Computed values

Ta3SI7 (Cm) by DD-r2SCANH with spin-orbit coupling => DD-r²SCANH Eg(min. direct) − Eg(fundamental) 0.02 eV
ordered Na0.5Li0.5GaTe2 (I222) by HSEsol => total magnetic moment per atom 0.00 Bohr magnetons per atom
SrRh (Pm-3m) by DFT (PBE) => theoretical density 6.71 g/cc, cohesive energy (E_coh) 3.66 eV/atom, density of states at the Fermi level 0.71 per eV per atom
TaCoGa8 (Pm-3m) by r2SCAN meta-GGA => bulk modulus B0 97 GPa
defect chalcopyrite ZnGa2Se4 by r2SCANh => theoretical min. direct gap 2.62 eV, theoretical density 5.12 g/cc, decomposition energy (negative if stable) -27 meV atom⁻¹; vs observed: band gap 2.2 eV (defect chalcopyrite, 298 K, approximate), density 5.21 g/cm³ (defect chalcopyrite, structure uncertain)
Cu3AsS4 (I-42m) by DFT (PBE) => theoretical band gap 0.00 eV; vs observed: band gap 1.2 eV
Os3Ir2Be3B (Amm2) by r2SCAN meta-GGA => shear elastic modulus 164 GPa, Young modulus 417 GPa
ZrW2 (P6_3/mmc), no spin by r2SCAN meta-GGA => volume 18.5 Å³ per atom; vs observed: ZrW2 (Fd-3m): volume 18.51 Å³/atom (diffraction)
TlPS3 (Immm) by HSE06 hybrid DFT => theoretical band gap 2.63 eV
B2O3 (Cmcm) by r2SCAN+rVV10 => shear elastic modulus 47.3 GPa, Young modulus 112 GPa; vs observed: B2O3 (amorphous, glass): shear modulus 6.55 GPa (298 K), Young's modulus 17.4 GPa (ultrasonic)
LiTlO (P4/nmm) by HSE06 hybrid DFT => theoretical band gap 1.88 eV
Cs4CoNiP4 (C2/m) by r2SCAN+rVV10 => total magnetic moment per atom 0.00 Bohr magnetons per atom
Ra2Ba2Ta2O9 (P-3m1) by HSE06 hybrid DFT => volume 17.6 Å³ per atom
HfMnPd2 (Fm-3m) by r2SCAN meta-GGA => total magnetic moment per atom 1.16 Bohr magnetons per atom
SrNi3 (R-3m) by r2SCAN meta-GGA => volume 15.4 Å³ per atom
Lu2NiSn6 (Cmmm) by DFT (PBE) => theoretical density 8.65 g/cc, decomposition energy (negative if stable) -9 meV atom⁻¹, cohesive energy (E_coh) 3.95 eV/atom, density of states at the Fermi level 0.38 per eV per atom
AsSeI (P3m1) by diffusion Monte Carlo on cohesion (with LDA's fixed nodes) => E_coh (DMC) 2.29 eV/atom
Ba3Cu5O10 (P-1) by r2SCAN meta-GGA => total magnetic moment per atom 0.00 Bohr magnetons per atom
AgGaSnSe4 (I-4) by r2SCAN+rVV10 => total magnetic moment per atom 0.00 Bohr magnetons per atom
PH4Cl (F-43m) by a learned potential, harmonic, on a structure that the potential relaxed and DFT didn't => MLIP-predicted lowest ω_opt(Γ) (< 0 if imaginary) 158 1/cm, ω_max(Γ) (MLIP, no LO-TO splitting) 2664 1/cm, lowest vibrational wavenumber among modes that double the unit cell (machine-learned force field, negative when imaginary) 32 1/cm, largest imaginary phonon frequency from a machine-learning potential (given as negative, 0 if none) 0 1/cm, highest phonon frequency from a machine-learned interatomic potential 2668 1/cm, MLIP-predicted mean phonon wavenumber 973 1/cm
MnAg5O2 (R-3m) by r2SCAN meta-GGA => formation enthalpy -0.71 eV/atom
CsSrBi (P4/nmm) by r2SCAN meta-GGA => volume 50.6 Å³ per atom
Mn2TeI2 (Cc) by r2SCAN meta-GGA => site magnetic moment (max.) 4.47 μ_B, μ_0M_s 0.00 T, energetic preference for ferromagnetism over the lowest-lying alternative ordering -63 meV per magnetic atom
Cs2WS4 (Pmn2_1) by HSE06 hybrid DFT => theoretical band gap 3.09 eV
PbSn2S13 (Cm) by r2SCAN+rVV10 => theoretical density 3.61 g/cc, decomposition energy (negative if stable) 104 meV atom⁻¹, cohesive energy (E_coh) 3.31 eV/atom
Mn2CoZn2 (I4/mmm) by r2SCAN meta-GGA => bulk modulus B0 117 GPa
Ta3NbOs4Ga2 (R-3m) by r2SCAN meta-GGA => volume 15.5 Å³ per atom
CuSi2P3 (Cc) by r2SCAN meta-GGA => volume 17.8 Å³ per atom
MgNi2F6 (P4_2/mnm) by r2SCAN meta-GGA => theoretical density 4.29 g/cc, decomposition energy (negative if stable) 4 meV atom⁻¹, cohesive energy (E_coh) 4.59 eV/atom
CaLuMg2Ni8 (R3m) by r2SCAN meta-GGA => formation enthalpy -0.25 eV/atom
TlBi3O4Br4 (Amm2) by vdW-DF3-opt2 => theoretical band gap 1.08 eV
Na2AgHgF6 (P21/c) by r2SCAN meta-GGA => formation enthalpy -2.05 eV/atom